Computed values

- Fe1 Ni3 (space group R3̄m), under an applied pressure of 12 GPa: DFT (PBEsol) mean density of states in a window of roughly ±0.2 eV centred on EF 1.219 states/eV per atom, mean magnitude of the group velocity on the Fermi surface 2.723 10⁵ m/s, spin polarisation in the vicinity of the Fermi level -54.58 %, maximum local spin moment 2.202 Bohr magnetons [lab value: Fe1 Ni3 (Cu3Au type, Pm-3m) at ambient pressure: ordered moment = 2.99 μB (for Fe, ordered state)]
- molybdenum phosphide (space group Cmcm): DFT (PBEsol) mean density of states in a window of roughly ±0.2 eV centred on EF 0.617 states/eV per atom, mean magnitude of the group velocity on the Fermi surface 5.007 10⁵ m/s
- Mo7 N8 W1 (space group P3m1): MACE-MPA-0 (machine-learned potential) VRH shear modulus G 196.5 GPa, polycrystalline Young's modulus (Hill) 501.0 GPa, elastic tensor component C11 556.5 GPa, elastic tensor component C12 189.7 GPa, elastic tensor component C13 273.4 GPa, elastic tensor component C33 854.9 GPa
- O6 Ru1 Sn1 Sr2 (space group P4/mmm): DFT (r2SCAN) (remark: doubtful) total magnetic moment per atom 0.20 μB per atom
- Al1 Cu2 Ga1 O4 (space group C2/m): MACE-MPA-0 (machine-learned potential) mean atomic volume 10.9 Å^3/atom
- wurtzite SiGe (space group P63mc): DFT (PBE) total-energy difference E − E_P3m1 4.26 meV atom⁻¹
- ZrTiO4 (space group I-4m2): DFT (r2SCAN) hole conductivity effective mass (directional harmonic mean) 2.724 mₑ
- tetragonal barium titanate, under uniaxial strain of +2.4% in the [001] direction, other dimensions fixed: SevenNet-0+D3(BJ) (machine-learned potential) strain-induced change in total energy 2.140 meV atom⁻¹, σ_uniaxial (tensile > 0) 2.070 GPa
- Al3 As3 In1 N1 (space group Cm), (001) in-plane biaxial strain of +3%, no out-of-plane cell relaxation: DFT (PBEsol) calculated electronic band gap 0.33 eV
- Hg5 Mg1 Se3 Te3 (space group P3m1), fixed MgCd₅Se₃Te₃ cell: PET-OMat-S (machine-learned potential) VRH shear modulus G 12.43 GPa, polycrystalline Young's modulus (Hill) 33.83 GPa, elastic tensor component C11 59.68 GPa, elastic tensor component C12 35.23 GPa, elastic tensor component C13 27.78 GPa, elastic tensor component C33 63.83 GPa
- Ge3C (space group P3m1): DFT (PBE) mean atomic volume 17.8 Å^3/atom
- Li2Mn2PAs (space group P4mm): DFT (PBE) ρ_calc 4.081 g/cm³, average nearest-neighbor distance 2.478 Å, cell parameter a 3.852 Å, lattice parameter c 6.297 Å, mean bond length between the Li site and its 13 nearest neighbours 2.991 Å
- Ge2 Ni1 Pd1 (space group Pmc2₁): DFT (PBEsol) mean atomic volume 14.4 Å^3/atom
- Ca3BAsO3 (space group P63/mmc): DFT (PBE) average electron effective mass 0.27 mₑ
- 27R-silicon carbide: DFT (PBEsol) formation energy -0.27 eV per atom [lab value: SiC (cubic, beta, F-43m): formation enthalpy = -65.3 kJ/mol (298.15 K)]
- Mo1 Se4 W1 (space group P6̄m2): GW (G0W0@PBE) calculated Eg (direct) 1.871 eV [lab value: Mo1 Se4 W1 (alloy, P63/mmc): smallest direct gap = 1.56 eV (optical absorption at room temperature)]
- 2H-gallium phosphide: DFT (PBEsol) lowest optical phonon frequency at Γ (imaginary shown as negative) 73.86 cm⁻¹
- hexagonal indium nitride, +0.5% (0001) biaxial strain: DFT (PBE) cell parameter a 3.591 Å, lattice parameter c 5.755 Å, ρ_calc 6.657 g/cm³, average nearest-neighbor distance 2.184 Å, shortest N–neighbor distance in the first coordination shell 2.184 Å, maximum first-shell N–neighbour separation r_max 2.190 Å [lab value: unstrained InN (P63mc): a = 3.544 Å, density = 6.88 g/cm³]
- O8 Si1 Sn3 (space group Immm): MACE-MPA-0 (machine-learned potential) (remark: without LO-TO splitting) highest-frequency Γ mode without LO–TO splitting 772 cm⁻¹
- Pb7 Se6 Te1 (space group C2/m): PET-OMat-S (machine-learned potential) formation energy -0.54 eV per atom
- lithium zinc phosphide (space group F4̄3m): DFT (LDA) (remark: without LO-TO splitting) highest-frequency Γ mode without LO–TO splitting 386 cm⁻¹ [lab value: highest zone-centre phonon = 363 cm⁻¹ (Raman scattering)]
- Ga1 Sb3 Se2 Te4 (space group Cm): DFT (LDA) (remark: doubtful: the cells may differ in a second way, such as a distortion that only some of them made, so their differences needn't come from the stated change) formation energy -0.16 eV per atom
- As1 Bi1 Li2 O6 (space group R3): r2SCAN+rVV10 mean atomic volume 10.7 Å^3/atom
- Ni3Cu5 (space group P2/m), -0.75% biaxial strain in the (010) plane: revPBE mean atomic volume 11.6 Å^3/atom